{"formula": "SnPb2I6", "sg": "P3m1, No. 156", "case": "+3% biaxial strain in the (0001) plane", "xc": "PBE0@PBE", "calculated band-gap energy [eV]": 3.24}
{"formula": "HfZrFe2Si2", "sg": "P-62m", "xc": "SevenNet-l3i5 (machine-learned potential)", "elastic constant C44 [GPa]": 84.79}
{"formula": "alpha-zinc orthovanadate", "case": "+0.8% biaxial strain in the (100) plane", "xc": "r2SCAN", "calculated minimum vertical band gap [eV]": 3.098, "experimental value": "unstrained Zn3V2O8 (Cmce): band gap = 2.96 eV (powder, UV-vis absorption edge with integrating sphere)"}
{"formula": "YCI", "case": "2D slab, +2.25% uniaxial strain along a shortest lattice vector", "xc": "PBEsol", "density of states within about 0.2 eV of the Fermi energy [states/eV per atom]": 0.264, "E_strain [meV atom⁻¹]": 3.026, "uniaxial membrane stress (negative in compression) [N/m]": 2.173}
{"formula": "Sc2Ge3Te6", "sg": "R3m", "case": "+1% biaxial strain in the (0001) plane", "xc": "rVV10", "calculated band-gap energy [eV]": 0.00}
{"formula": "1T-platinum diselenide", "sg": "P-3m1, No. 164", "case": "+0.75% shear strain between [1-100] and [0001]", "xc": "PBE+D3(BJ)", "remark": "without LO-TO splitting", "highest Γ-point phonon frequency [1/cm]": 217}
{"formula": "RbK3F4", "sg": "Cmmm, No. 65", "xc": "HSE06@PBE", "calculated minimum vertical band gap [eV]": 7.881}
{"formula": "PdSr2O3", "sg": "Immm, No. 71", "case": "+3.6% biaxial strain in the (001) plane", "xc": "PET-OMat-S (machine-learned potential)", "lowest zone-center optical phonon frequency (negative if imaginary) [1/cm]": -51.65}
{"formula": "MoTiN2", "sg": "P-3m1, No. 164", "case": "at 7.5 GPa", "xc": "PBEsol", "density of states within about 0.2 eV of the Fermi energy [states/eV per atom]": 0.254}
{"formula": "Mn4Ni3Pd", "sg": "Im-3m", "case": "+2% biaxial strain in the (111) plane", "xc": "LDA", "unit cell dimension a [Å]": 5.776, "calculated density [g/cm3]": 8.663, "mean distance to the closest neighbouring atom [Å]": 2.452, "shortest Ni–neighbor distance in the first coordination shell [Å]": 2.452, "distance from Ni to its farthest first-shell neighbor [Å]": 2.517, "strain component in the direction normal to (111) [%]": -0.953}
{"formula": "W3MoS8", "case": "sheet, +2% uniaxial strain in its plane, at right angles to a shortest lattice vector", "xc": "PBEsol", "calculated minimum vertical band gap [eV]": 1.759}
{"formula": "NiPdCo2", "sg": "Cmmm, No. 65", "xc": "LDA", "net spin moment [Bohr magnetons per atom]": 1.13}
{"formula": "ZrMg2GeO6", "sg": "R3, No. 146", "xc": "rigid-ion Morse (force field)", "remark": "without LO-TO splitting", "highest Γ-point phonon frequency [1/cm]": 816}
{"formula": "Nb2TaK3O9", "sg": "Cm, No. 8", "xc": "r2SCAN", "calculated minimum vertical band gap [eV]": 2.789}
{"formula": "Mo3W4", "sg": "I4mm, No. 107", "xc": "PBEsol", "enthalpy of formation [eV atom⁻¹]": 0.37}
{"formula": "Cd4Sb2Se", "sg": "P-6m2, No. 187", "xc": "r2SCAN", "volume [Å³ per atom]": 34.0}